{"formula": "zinc-blende CdTe", "sg": "F-43m", "case": "sheared by +4.5% between the [110] and [001] axes", "xc": "HSE06@PBE", "computed min. direct gap [eV]": 1.320, "experiment": "unstrained CdTe (F-43m): band gap = 1.5 eV (bulk)"}
{"formula": "MgO4Zn3", "sg": "Cm", "xc": "GW (G0W0 from PBEsol)", "computed min. direct gap [eV]": 2.734, "experiment": "MgO4Zn3 (alloy, P63mc): band gap = 3.83 eV (film, optical absorption)"}
{"formula": "CdGeLi2Se4", "sg": "I-42m", "xc": "HSE03", "computed min. direct gap [eV]": 2.064, "experiment": "CdGeLi2Se4 (Pna21): band gap = 2.5 eV (powder, diffuse reflectance)"}
{"formula": "B3 AlSb", "xc": "HSE06+D3(BJ)-ATM+SOC", "computed min. direct gap [eV]": 2.088, "experiment": "smallest direct gap = 2.22 eV (300 K, optical)"}
{"formula": "O8TiZr3", "sg": "I-42m", "case": "biaxially strained by +2% in the (110) plane, cell otherwise fixed", "xc": "vdW-DF-C09", "computed min. direct gap [eV]": 3.402}
{"formula": "WMo3S3Te5", "sg": "Pm", "xc": "PBE0@PBE", "computed min. direct gap [eV]": 2.107}
{"formula": "Cd4O4SbY", "sg": "P4/mmm", "case": "at the lattice parameters of YCd4AsO4", "xc": "HSE", "computed min. direct gap [eV]": 0.979}
{"formula": "Bi2GeTe4", "case": "sheet", "xc": "HSE06@PBE", "computed min. direct gap [eV]": 1.536}